Simulation summary

RbSrCO₃F (P-6m2) was studied in r²SCAN, where its cell parameter a equals 5.291 Å, its cell parameter along the c axis equals 4.794 Å, its D_calc equals 3.602 g/cm³, its mean NN distance equals 1.847 Å and its minimum atomic pair distance r_min equals 1.289 Å. When it is measured, a = 5.3, c = 4.79 Å. P at the Si position (P_Si) in Ti₂Pt₂GeSi (R3m) (1 out of 4) was studied in GGA-PBEsol, where its cell parameter a equals 4.155 Å, its cell parameter along the c axis equals 20.36 Å, its average of the 4 shortest interatomic distances from the doping site equals 2.525 Å and its per-atom volume change ΔV/V0 equals -0.114 %. Within GGA-PBE, MgZnSi2O6 (R3) is found to have a cell parameter a of 4.794 Å and a cell parameter along the c axis of 13.87 Å. Within GGA-PBEsol, Se at the Br position (Se_Br) in a sheet of LiO₄Br (1 out of 4) is found to have a cell parameter a of 4.419 Å, a height difference Δz between the highest and lowest atoms of 1.905 Å, an average of the 4 shortest interatomic distances from the doping site of 1.664 Å and a change in the in-plane area per atom of 0.507 %. Te substituting for Se (site 4 of 4) in In3GaSe4 (P3m1) (1 in 16) was studied in PBE+D3(BJ), where its cell parameter a equals 3.973 Å, its cell parameter along the c axis equals 16.62 Å, its average of the 3 shortest interatomic distances from the doping site equals 2.795 Å and its per-atom volume change ΔV/V0 equals 1.366 %. PdNiGe (P4/nmm) was studied in GGA-PBEsol, where its cell parameter a equals 3.586 Å, its cell parameter along the c axis equals 6.213 Å, its D_calc equals 9.883 g/cm³, its mean NN distance equals 2.387 Å and its minimum atomic pair distance r_min equals 2.356 Å. Experiment gives it a = 3.595, c = 6.272 Å (PbFCl type, X-ray diffraction) and a density of 9.74 g/cm³ (PbFCl type, X-ray density, X-ray diffraction). Cs at the Rb position (Cs_Rb) in vacancy-ordered double perovskite Rb₂SnBr₆ (Fm-3m) (1 out of 8) was studied in r²SCAN, where its cell parameter a equals 10.79 Å, its average of the 12 shortest interatomic distances from the doping site equals 3.845 Å and its per-atom volume change ΔV/V0 equals 0.905 %. Within GGA-PBEsol, N substituting for O (site 1 of 4) in BaSrTi2O6 (Amm2) (1 in 18) is found to have a cell parameter a of 3.915 Å, a unit cell dimension b of 7.891 Å, a cell parameter along the c axis of 8.053 Å, an average of the 2 shortest interatomic distances from the doping site of 1.987 Å and a per-atom volume change ΔV/V0 of 1.013 %. rock-salt MgSe (Fm-3m) was studied in GGA-PBEsol, where its cell parameter a equals 5.448 Å, its D_calc equals 4.243 g/cm³, its mean NN distance equals 2.724 Å and its mean Mg–neighbor distance (6 nearest neighbors) equals 2.724 Å. In experiments on it, a = 5.451 Å (NaCl type) and the density is 4.21 g/cm³ (rock salt). Within GGA-PBE, Ga8P7Sb (Cm) is found to have a cell parameter a of 26.87 Å, a unit cell dimension b of 3.943 Å, a cell parameter along the c axis of 6.827 Å, a D_calc of 4.255 g/cm³, a mean NN distance of 2.397 Å and a β angle of the conventional unit cell of 104.7 degrees. Within PBE+D3(BJ), WSeTe (P6₃mc) is found to have a cell parameter a of 3.387 Å, a cell parameter along the c axis of 13.24 Å, a D_calc of 9.858 g/cm³, a mean NN distance of 2.603 Å and an avg. interlayer spacing of 6.619 Å. Within GGA-PBEsol, Ge at the In position (Ge_In) in HgIn₂S₄ (I4₁/amd) (1 out of 8) is found to have a cell parameter a of 7.666 Å, a cell parameter along the c axis of 10.84 Å, an average of the 6 shortest interatomic distances from the doping site of 2.527 Å and a per-atom volume change ΔV/V0 of -0.892 %. Within GGA-PBEsol, SrCaAsI (Pmm2) (with +1% equibiaxial strain parallel to (001) in the ordered crystal's frame) is found to have a cell parameter a of 4.880 Å, a unit cell dimension b of 4.957 Å and a cell parameter along the c axis of 7.172 Å. Within GGA-PBE, Si substituting for Ga (next to 2 Bi and 2 Sb) in Ga4Sb3Bi (P-4m2) (1 in 16) is found to have a cell parameter a of 4.488 Å, a cell parameter along the c axis of 12.31 Å, an average of the 4 shortest interatomic distances from the doping site of 2.703 Å and a per-atom volume change ΔV/V0 of 0.251 %. Within PBE+D3(BJ), laitakarite (Bi4Se3) (R-3m) is found to have a cell parameter a of 4.275 Å and a cell parameter along the c axis of 39.34 Å. In the lab, it shows a = 4.27, c = 39.97 Å (laitakarite type). strontianite (SrCO₃) was studied in GGA-PBEsol, where its cell parameter a equals 5.951 Å, its unit cell dimension b equals 5.103 Å, its cell parameter along the c axis equals 8.414 Å, its D_calc equals 3.838 g/cm³, its mean NN distance equals 1.546 Å and its minimum atomic pair distance r_min equals 1.294 Å. In the lab, it shows a = 6.02, b = 5.093, c = 8.376 Å (diffraction, on the paper's own axes) and a density of 3.78 g/cm³ (strontianite). Within rev-vdW-DF2, WTiSe₂Te₂ (P-6m2) is found to have a cell parameter a of 3.447 Å and a cell parameter along the c axis of 13.65 Å. N substituting for O (site 1 of 5) in Y2GeSiO7 (Cm) (1 in 21) was studied in GGA-PBE, where its cell parameter a equals 7.019 Å, its unit cell dimension b equals 9.167 Å, its cell parameter along the c axis equals 4.894 Å, its mean distance between the dopant and the closest atom equals 1.818 Å and its per-atom volume change ΔV/V0 equals 0.625 %. Within GGA-PBE, Ga₂AlAs₃ (P3m1) is found to have a cell parameter a of 4.072 Å, a cell parameter along the c axis of 9.965 Å, a D_calc of 4.540 g/cm³, a mean NN distance of 2.490 Å and a minimum atomic pair distance r_min of 2.484 Å. NiCu (P-6m2) was studied in GGA-PBEsol, where its cell parameter a equals 2.467 Å, its cell parameter along the c axis equals 4.095 Å, its D_calc equals 9.402 g/cm³, its mean NN distance equals 2.467 Å and its minimum atomic pair distance r_min equals 2.467 Å. Within GGA-PBEsol, Se at the Te position (Se_Te) in cinnabar-type HgTe (1 out of 12) is found to have a cell parameter a of 4.499 Å, a cell parameter along the c axis of 10.15 Å, an average of the 4 shortest interatomic distances from the doping site of 2.812 Å and a per-atom volume change ΔV/V0 of -1.174 %. Within GGA-PBEsol, B substituting for C in Si5C (Imm2) (20% B) is found to have a cell parameter a of 3.494 Å, a unit cell dimension b of 10.86 Å, a cell parameter along the c axis of 5.169 Å, an average of the 4 shortest interatomic distances from the doping site of 2.024 Å and a per-atom volume change ΔV/V0 of 0.813 %. N at the C position (N_C) in HfNbC₂ (P3m1) (1 out of 18) was studied in GGA-PBE, where its cell parameter a equals 3.197 Å, its cell parameter along the c axis equals 5.335 Å, its average of the 8 shortest interatomic distances from the doping site equals 2.375 Å and its per-atom volume change ΔV/V0 equals -0.279 %. Within r²SCAN, wolframite InTaO₄ (P2/c) is found to have a cell parameter a of 4.842 Å, a unit cell dimension b of 5.799 Å, a cell parameter along the c axis of 5.168 Å, a D_calc of 8.234 g/cm³, a mean NN distance of 1.962 Å and a β angle of the conventional unit cell of 91.32 degrees. In experiments on InTaO4 (P2/c), a = 4.826, b = 5.775, c = 5.155 Å (wolframite, powder XRD, on the paper's own axes). B at the C position (B_C) in Si₃C (Pmn2₁) (1 out of 8) was studied in GGA-PBEsol, where its cell parameter a equals 3.337 Å, its unit cell dimension b equals 5.801 Å, its cell parameter along the c axis equals 6.099 Å, its average of the 4 shortest interatomic distances from the doping site equals 2.002 Å and its per-atom volume change ΔV/V0 equals 0.779 %. Ni2PAs (P-6m2) was studied in GGA-PBEsol, where its cell parameter a equals 3.495 Å, its cell parameter along the c axis equals 4.907 Å, its D_calc equals 7.145 g/cm³, its mean NN distance equals 2.351 Å and its minimum atomic pair distance r_min equals 2.340 Å. Within GGA-PBE, In₂SeS (Pmn2₁) is found to have a cell parameter a of 4.081 Å, a unit cell dimension b of 4.921 Å, a cell parameter along the c axis of 10.87 Å, a D_calc of 5.183 g/cm³, a mean NN distance of 2.585 Å and a minimum atomic pair distance r_min of 2.542 Å. Mg₃Zn₂O₅ (R-3m) was studied in GGA-PBEsol, where its cell parameter a equals 2.997 Å and its cell parameter along the c axis equals 36.65 Å. Within GGA-PBEsol, Sb substituting for V in a sheet of VSe2 (under +1.6% of biaxial strain in its plane, 1 in 12) (remark: not the ground state) is found to have a cell parameter a of 3.313 Å, a height difference Δz between the highest and lowest atoms of 3.238 Å, an average of the 6 shortest interatomic distances from the doping site of 2.607 Å and a change in the in-plane area per atom of 0.000 %. Within GGA-PBEsol, Ag substituting for Zn in ZnHgSSe (R3m) (14.3% Ag) is found to have a cell parameter a of 4.081 Å, a cell parameter along the c axis of 20.01 Å, an average of the 4 shortest interatomic distances from the doping site of 2.545 Å and a per-atom volume change ΔV/V0 of 0.717 %. Within GGA-PBEsol, Pt₃Ge₂ (Cmcm) is found to have a cell parameter a of 3.471 Å, a unit cell dimension b of 12.14 Å and a cell parameter along the c axis of 7.589 Å. Within PBE+D3(BJ), NbSSe (P3m1) is found to have a cell parameter a of 3.369 Å and a cell parameter along the c axis of 24.40 Å.